Computed values

mBJ gives SrAl2TiO6 (I-42m) a me* of 1.78 mₑ. SCAN predicts that HfNiGeSi (Pm, #6) has a N(E) within ~0.2 eV of EF of 0.487 states/eV per atom. PBE+U gives Sr₂MnGa₃O₈ (P2₁, #4) a largest on-site spin moment of 3.790 μB. PBE gives WCoSi (Amm2) (-0.8% uniaxial strain along [010]) a longest center-to-vertex distance in the Co coordination polyhedron of 2.771 Å and a mean transverse strain ε_trans of 0.188 %. PBEsol predicts that Sn₄ZnSe₅ (I4/mmm, #139) (remark: doubtful) has a N(E) within ~0.2 eV of EF of 0.089 states/eV per atom. revPBE gives NaSnN (P6₃mc, #186) (uniaxial strain ε = -2% along [0001]) a mean atomic volume of 18.1 Å^3/atom. In the lab, unstrained NaSnN (P63mc) shows a volume of 17.44 Å³/atom (220 K, diffraction). HSE06@PBE gives calcite-type SrCO₃ (uniaxial strain ε = -3% along [1-100]) a calculated min. direct gap of 6.700 eV. PBE predicts that C₃Hf₃N₈ (Imm2, #44) has a mean atomic volume of 10.4 Å^3/atom. PBE+D3(BJ) predicts that HgZnGaSb₂ (P2/m, #10) (under 8 GPa pressure) has a calculated bandgap of 0.00 eV. LDA gives RuCo₃Ni₂ (Pmmm, #47) (remark: doubtful: it includes the strain energy of another functional's geometry) a ΔEf of 0.10 eV atom⁻¹. PBEsol predicts that HfNi₂Si₂ (I4/mmm, #139) (+2% biaxial strain parallel to (001), zero out-of-plane strain) has a N(E) within ~0.2 eV of EF of 0.505 states/eV per atom, a strain energy per atom of 12.00 meV per atom and a mean in-plane normal stress in the tension-positive convention of 7.142 GPa. EAM (force field) gives Fe₃Cu₅ (Pmm2, #25) a K0 of 136 GPa. PBEsol predicts that RbAu₃S₂ (C2/m, #12) has a calculated min. direct gap of 1.341 eV. PBE gives PtCoCuAl (P4mm) a magnetic moment of 0.27 Bohr magnetons per atom. PET-OMAD-S (machine-learned potential) predicts that CsCl-type LaMg (+1% biaxial strain parallel to (110)) (remark: without LO-TO splitting) has a highest optical phonon frequency at Γ of 194 cm⁻¹. SevenNet-l3i5+D3(BJ) (machine-learned potential) predicts that wurtzite CdSe (P6₃mc, #186) has a shear modulus (VRH average) of 11.79 GPa, a modulus of elasticity (Hill average) of 32.75 GPa, an elastic stiffness coefficient c11 of 65.20 GPa, an elastic stiffness coefficient c12 of 44.13 GPa, an elastic stiffness coefficient c13 of 37.00 GPa and an elastic stiffness coefficient c33 of 77.22 GPa. Measurements on CdSe (P63mc) find a shear modulus of 15.3 GPa, a Young's modulus of 42 GPa, a C11 of 74.6 GPa (hexagonal, 298 K, ultrasound), a C12 of 45.16 GPa (hexagonal, single crystal, 298 K), a C13 of 39.26 GPa (wurtzite, single crystal, 298 K, adiabatic) and a C33 of 83.6 GPa (hexagonal).